First-principles data

Rh3Si2Y [Imma], axes c < a < b by r2SCAN meta-GGA => lattice parameter along the a axis 7.134 Å, length of lattice vector b 9.571 Å, lattice parameter c 5.522 Å
indium-doped zinc blende AlN, 41.7 at.% on the cation sublattice, stress-free, one quasi-random Al28In20N48 cell by DFT (PBEsol) (remark: not checked against measurements) => unit-cell edge length a 4.622 Å
layered hexagonal ZnO alloyed with Mg (16.7% of the cation sublattice), flat layers imposed, clamped to the wurtzite phase's (0001) plane at -3% biaxial strain, one quasi-random Zn40Mg8O48 cell by r2SCAN meta-GGA (remark: not checked against measurements) => unit-cell edge length a 3.144 Å, lattice constant c 5.497 Å
Au2Ba [P6/mmm] by RPBE => lattice parameter along the a axis 4.948 Å, lattice parameter c 4.323 Å [expt.: a = 4.804, c = 4.119 Å (diffraction)]
polar orthorhombic (Pca21) Hf0.5Zr0.5O2 with Sc on 6.25% of the cation sites and compensating vacancies on 1.56% of the O sites, (001) film at -3% biaxial strain, one quasi-random Hf15Zr15Sc2O63 cell by r2SCAN meta-GGA (remark: not checked against measurements) => unit-cell edge length a 5.099 Å, unit-cell dimension along the b axis 4.899 Å, lattice constant c 5.191 Å
Ga0.75Sc0.25N (wurtzite), Y content 8.33% of cation sites, stress-free, one quasi-random Ga32Sc12Y4N48 cell by HSE06 hybrid DFT (remark: not checked against measurements) => unit-cell edge length a 3.332 Å, lattice constant c 5.212 Å
rutile TiO2 with 1 Zr for Ti in 8 formula units, (101) film clamped to the lattice of RuO2, space group P-1, the ideal rutile cell's axes by DFT (PBEsol) (remark: not checked against measurements; for one orientation of the dopants) => unit-cell edge length a 4.632 Å, length of lattice vector b 4.466 Å, lattice parameter c 2.999 Å, volume per formula unit 31.00 Å3, max(abs(α − 90°), abs(β − 90°), abs(γ − 90°)) 1.9 °
perovskite CaTiO3 with 2 Nb for Ti and 1 Ca vacancy in 8 formula units, lowest arrangement found, stress-free, space group P1, pseudocubic axes a ≤ b ≤ c by r²SCAN+rVV10 (remark: not checked against measurements) => unit-cell edge length a 3.822 Å, length of lattice vector b 3.827 Å, lattice parameter c 3.837 Å, volume per formula unit 56.11 Å3, avg. ∠M–X–M (X = anion linking MX₆ octahedra) 154.1 °, max(abs(α − 90°), abs(β − 90°), abs(γ − 90°)) 1.1 °
rutile TiO2 with 2 Al_Ti and 1 V_O per 16-f.u. cell, lowest arrangement found, (110) film at 0% biaxial strain, space group Fmm2, the ideal rutile cell's axes a ≤ b by r²SCAN+rVV10 (remark: not checked against measurements; for one orientation of the dopants) => unit-cell edge length a 4.568 Å, length of lattice vector b 4.568 Å, lattice parameter c 2.941 Å, volume per formula unit 30.68 Å3, max(abs(α − 90°), abs(β − 90°), abs(γ − 90°)) 1.1 °
layered hexagonal Al0.67Sc0.33N alloyed with B (16.7% of the cation sublattice), flat layers imposed, clamped to the wurtzite phase's (0001) plane at -1% biaxial strain, one quasi-random Al24Sc16B8N48 cell by r2SCAN meta-GGA (remark: not checked against measurements) => unit-cell edge length a 3.189 Å, lattice constant c 4.832 Å
C49 Si2Ti by DFT (PBEsol) => lattice parameter along the a axis 3.5151 Å, length of lattice vector b 13.3481 Å, lattice parameter c 3.5569 Å [expt.: Si2Ti (Cmcm): a = 3.55, b = 13.49, c = 3.55 Å (film, X-ray diffraction, on the paper's own axes)]
indium-doped TiO2 anatase with interstitial hydrogen (2 In in place of Ti and 2 H_int in 8 formula units), lowest arrangement found, stress-free, space group P1, the ideal anatase cell's axes a ≤ b by DFT (PBEsol) (remark: not checked against measurements) => unit-cell edge length a 3.775 Å, length of lattice vector b 3.783 Å, lattice parameter c 10.265 Å, volume per formula unit 36.64 Å3, max(abs(α − 90°), abs(β − 90°), abs(γ − 90°)) 1.3 °